Simulation summary

## rhombohedral ThPd7Ca8F48 (R-3)
DFT-HSE06 results
calculated band gap: 4.16 eV

## CuHg$_3$ (P6$_3$/mcm)
r2SCAN+D3 results
calculated band gap: 0.00 eV

## Ac2GaAlO6 (Fm-3m)
DFT-HSE06 results
calculated band gap: 5.54 eV

## GdAg11GaAs3Se16 (Cm)
DFT-HSE06 results
calculated band gap: 0.78 eV

## YCuTh2O5Se (P4/nmm)
DD-r2SCANH with spin-orbit coupling results
calculated band gap: 2.99 eV

## zinc-blende BeTe
DFT-HSE06 results
calculated band gap: 2.67 eV
experiment: band gap 2.7 eV (zincblende)

## PdZrO$_4$ (P2/c)
DFT-HSE06 results
calculated band gap: 2.07 eV

## GaSi$_2$As (R3m)
HSE06 with spin-orbit coupling results
calculated band gap: 1.21 eV